First-principles data

Q: What does PBE give for AlAs$_3$Ga$_3$P (Amm2) (-1.6% uniaxial strain along [010])?
A: The volume is 22.7 Å³ per atom.

Q: What does r²SCAN give for Pb$_2$ZrTiO$_6$ (PZT 50/50) (P4/mmm) (remark: doubtful: it includes the strain energy of another functional's geometry)?
A: The formation energy is -2.63 eV per atom.

Q: What does GFN1-xTB (tight binding) give for Al$_4$NP$_3$ (P$\bar{4}$3m)?
A: The volume is 19.2 Å³ per atom.

Task: estimate the r²SCAN result for Cu$_2$GaInO$_4$ (P2/m) (-2% uniaxial strain along [100]).
Answer: electron effective mass 0.49 electron masses

Q: What does PET-OMAD-S (machine-learned potential) give for AgInSn (F-43m)?
A: The lowest optical phonon at the zone centre (negative if imaginary) is 69.89 cm⁻¹.

Q: What does LDA give for a sheet of GeBi2Te4 (+6% biaxial strain in its plane)?
A: The energy relative to the unstrained cell is 50.33 meV/atom and the mean in-plane stress, positive in tension is 5.205 N/m.

Task: estimate the PBEsol result for MgO (magnesium oxide) (P4$_2$/mnm) (remark: without LO-TO splitting).
Answer: highest zone-center phonon 608 cm⁻¹
Experimentally, MgO (rocksalt, Fm-3m) has a highest zone-centre phonon of 396 cm⁻¹ (single crystal, 300 K, infrared spectroscopic ellipsometry).

Q: What does SevenNet-0 (machine-learned potential) give for GaSTeTl (Fmmm) (remark: without LO-TO splitting)?
A: The highest zone-center phonon is 269 cm⁻¹.

Q: What does LDA give for simple cubic silicon (remark: doubtful)?
A: The density of states within about 0.4 eV of the Fermi level is 0.426 states/eV per atom.

Q: What does MACE-MPA-0 (machine-learned potential) give for Ba$_2$O$_6$PSb (Fm$\bar{3}$m)?
A: The volume is 13.8 Å³ per atom.

Task: estimate the GFN1-xTB (tight binding) result for Ge$_6$SiSn (P3m1) (+3% uniaxial strain along [0001]).
Answer: energy relative to the unstrained cell 7.065 meV/atom and uniaxial stress, positive in tension 2.977 GPa

Q: What does SCAN give for cubic Rb$_3$Sb?
A: The volume is 42.7 Å³ per atom.